## BiSnInAu2Sb (P-4m2, No. 115)
OFR2 results
volume: 25.6 Å³/atom

## GaKGeS4 (I-4, No. 82)
PBEsol+D3(BJ) results
volume: 24.1 Å³/atom

## In2HgSrGe (I4mm, No. 107), (110)-plane biaxial strain: -1.6%
DFT-PBEsol results
calculated band gap: 0.00 eV

## antiperovskite La3InO (Pm-3m)
MS-PBEl results
volume: 26.1 Å³/atom

## spinel cadmium indate, -1% [001] uniaxial strain
PET-OMat-S (machine-learned potential) results
remark: without LO-TO splitting
highest zone-center phonon: 564 cm-1

## Mg3BeTe4 (I-42m, No. 121)
MS-B86bl results
volume: 31.4 Å³/atom

## Mg2CsCl5 (C2, No. 5)
r2SCAN0 results
volume: 32.1 Å³/atom

## MgCa4O5 (I4/m)
DFT-PBEsol results
elastic Debye temperature: 691.2 K

## In5Sb3S3 (Pmm2, No. 25)
DFT-PBEsol results
volume: 32.7 Å³/atom

## Pd2Nb3 (I4/mmm, No. 139), (001)-plane biaxial strain: +3%
PET-OMat-S (machine-learned potential) results
lowest optical phonon at the zone centre (negative if imaginary): 60.83 cm⁻¹

## LaAl2Ca (Fm-3m, No. 225)
BLYP results
remark: without LO-TO splitting
highest zone-center phonon: 187 cm-1

## InPtRh2 (I4/mmm, No. 139)
DFT-PBEsol results
bulk modulus: 224 GPa

## LaRhAs (I41md), -2.25% biaxial strain in the (001) plane
r2SCAN+SOC results
volume: 21.6 Å³/atom
experimental value: unstrained LaRhAs (I41md): volume 21.84 Å³/atom (diffraction)

## Cs2CaZn2Se3S (Cm)
DFT-r2SCAN results
lowest optical phonon at the zone centre (negative if imaginary): 46.11 cm⁻¹

## PbNiScLi (F-43m, No. 216)
mBEEF results
hole mass (harmonic mean over directions): 0.308 m_e

## VHfCa2N4 (P2/m, No. 10), with the lattice vectors of Ca2HfTaN4
DFT-PBEsol results
magnetic moment: 0.07 μB/atom

## ordered Ga0.5Al0.5N (R3m, No. 160)
DFT-r2SCAN results
volume: 10.9 Å³/atom

## GeSSe (Cc, No. 9)
PET-MAD-S 1.6 (machine-learned potential) results
formation energy: -0.37 eV/atom

## AgNaBeSiSe4 (I-4, No. 82)
DFT-HSE06 results
remark: doubtful: it includes the strain energy of another functional's geometry
energy of mixing from BeAg2SiSe4 and BeNa2SiSe4 in the I-4 structure: 19.29 meV/atom

## YSi2TaO8 (I-4m2, No. 119)
DFT (LDA) results
volume: 10.8 Å³/atom

## Fr2AsIBr4 (I4mm, No. 107)
DFT-r2SCAN results
calculated smallest direct gap: 2.845 eV

## ZnS (P3m1), +1% biaxial strain in the (11-20) plane
DFT-r2SCAN results
energy relative to the unstrained cell: 1.752 meV/atom
mean in-plane stress, positive in tension: 1.435 GPa

## In3BiSe6 (Pm, No. 6)
HSE06+D3(BJ) results
volume: 25.2 Å³/atom

## trichromium silicide (Pm-3n, No. 223), (110)-plane biaxial strain: -2.4%
v2-sregTM results
calculated band gap: 0.00 eV
experimental value: unstrained Cr3Si (A15, Pm-3n): band gap 0 eV (metallic, no gap)